| compound | symmetry | system | theory | remark | result | experiment |
|---|---|---|---|---|---|---|
| SrIr2As2 | I4/mmm | (100) slab, 6.1 Å film | DFT (LDA) | doubtful | work function 4.1 eV | - |
| Co5GeSi4 | P4/m | - | DFT-PBEsol | - | computed E_gap 0.0 eV | - |
| LiSeAsS | Cm | - | hybrid DFT (HSE06) | doubtful: it includes the strain energy of another functional's geometry | formation energy from the elements -0.6 eV atom⁻¹ | - |
| AgCuNiSn | Ama2 | - | PBEsol+DMFT | - | largest long-lived d-shell local moment in the paramagnetic state 0.065 μ_B; instantaneous d-shell moment (maximum over sites) 0.935 μ_B | - |
| Y2S3 | Pnma | - | DFT-PBEsol | - | computed E_gap 0.4 eV | Y2S3 (monoclinic, P21/m): band gap 2.58 eV |
| K3CuC4N4 | R3c | neutral K_i defect, 48-atom cell | DFT-PBEsol | - | total spin magnetic moment of the cell 1 μ_B; maximum site-projected spin moment 0.039 μ_B | - |
| Ta3Ir | Pm-3n | Hf_Ta defect, 1 in 24 | DFT (r2SCAN) | - | lattice parameter a 5.153 angstrom; average distance from the dopant site to its 14 nearest neighbors 3.008 angstrom; volumetric strain based on volume per atom 0.409 % | - |
| BiSnO2Br | Fmm2 | - | DFT (r2SCAN) | - | formation energy from the elements -1.3 eV atom⁻¹ | - |
| Y2IrRh | Fm-3m | Ag_Ir defect, 1 in 8 | DFT-PBEsol | - | substitution energy E_sub 0.9 eV | - |
| Ti4TaAl5 | P2/m | neutral Ta_Ti defect (next to 8 Al and 4 Ti), 30-atom cell | r2SCAN+SOC | - | density of states within about 0.4 eV of the Fermi energy 0.677 states/eV per atom | - |
| Cs2IrCl4Br2 | I4/mmm | (100) slab, 11.1 Å film | DFT (r2SCAN) | - | total magnetic moment per atom 0.1 μB/atom | - |
| MgHgZn2S4 | R3m | (11-20) surface, 3.9 Å film | r2SCAN+SOC | doubtful: it includes the strain energy of another functional's geometry | surface energy 0.4 J m⁻² | - |
| WCo2Ni | - | (100) film, about 9 Å thick ({110} on the underlying tetragonal axes), with Ir for the outermost Co | DFT-PBEsol | - | density of states within about 0.2 eV of the Fermi energy 0.988 states/eV per atom | - |
| Co8Ga | I4/mmm | - | DFT-PBEsol | - | K0 225 GPa | - |
| Pt3Al | Pm-3m | Si_Pt defect, 4.17% Si | DFT (LDA) | - | density of states within about 0.4 eV of the Fermi energy 0.421 states/eV per atom | - |
| Sr2LaMn2O7 | I4/mmm | neutral V_O defect (site 1 of 3), 48-atom cell | DFT (r2SCAN) | - | mean outward NN displacement Δr around the defect 0.024 angstrom; maximum displacement of a host atom from its unrelaxed position 0.141 angstrom | - |
| Ba2In2O5 | C2/c | Ge_In defect, 1 in 8 | hybrid DFT (HSE06) | - | substitution energy E_sub 0.0 eV | - |
| SrZn3 | C2/m | (100) surface, 6.1 Å film | r2SCAN+rVV10 | - | work function 2.7 eV | - |
| YCuTe2 | P2/m | Sb_Te defect (next to 2 Cu), 1 in 16 | PET-MAD-S 1.6+D3(BJ) (machine-learned potential) | - | substitution energy E_sub 1.3 eV | - |
| Sr4CaTe5 | I4/mmm | (110) slab, 9.8 Å film | DFT (LDA) | - | IP 4.6 eV | - |
| BaMg2As2 | I4/mmm | (100) surface, 12.9 Å film | DFT-PBEsol | - | computed E_gap 0.4 eV | - |
| Sr2CuO3 | Immm | Si_Cu defect, 1 in 5 | DFT (r2SCAN) | - | density of states within about 0.4 eV of the Fermi energy 0.138 states/eV per atom | - |
| HfSe3 | P2_1/m | - | HSE06+D3 | - | lattice parameter a 5.368 angstrom; lattice parameter b 3.710 angstrom; lattice constant c 9.599 angstrom; mass density 7.277 g/cm^3; mean nearest-neighbour distance 2.520 angstrom; β angle of the conventional unit cell 97.31 deg | a = 5.379 Å (295 K, powder X-ray diffraction, on the paper's own axes) |
| TaW2Mo | Imm2 | (010) slab, 11.2 Å film | EAM (force field) | - | surface energy 2.3 J m⁻² | - |
| AlIn2As3 | Cmc21 | - | DFT (r2SCAN) | - | hole effective mass (harmonic mean over directions) 0.164 m_0; Hill-averaged shear modulus GH 33.06 GPa; aggregate Young's modulus Y (VRH) 84.51 GPa; InAs–AlAs mixing energy (P63mc endmembers as reference) -0.164 meV/atom; νH 0.278; Vickers hardness (empirical model) 4.992 GPa | - |
| Nb2W5 | R-3m | (0001) slab, 19.3 Å film | MGGAC | - | work function 4.3 eV | - |
| Ag3AsSe4 | Pmn2_1 | - | hybrid DFT (HSE06) | - | computed E_gap 0.8 eV | - |
| Sr2LaTaO6 | C2/m | - | hybrid DFT (HSE06) | - | formation energy from the elements -3.2 eV atom⁻¹ | - |
| In4AlN5 | Cm | (010) slab, 6.9 Å film | TM | doubtful: it includes the strain energy of another functional's geometry | surface energy 1.6 J m⁻² | - |
| LiMgCl2Br | P2_1/m | (100) slab, 12.5 Å film | rVV10 | - | IP 7.2 eV | - |
| YSc2In3N6 | Pmmm | - | DFT (r2SCAN) | - | lattice parameter a 3.273 angstrom; lattice parameter b 4.689 angstrom; lattice constant c 9.843 angstrom | - |
| Ti3Pt | Pm-3n | Zn substituting for Pt, 1 in 8 | PET-MAD-S 1.6 (machine-learned potential) | - | substitution energy E_sub 2.4 eV | - |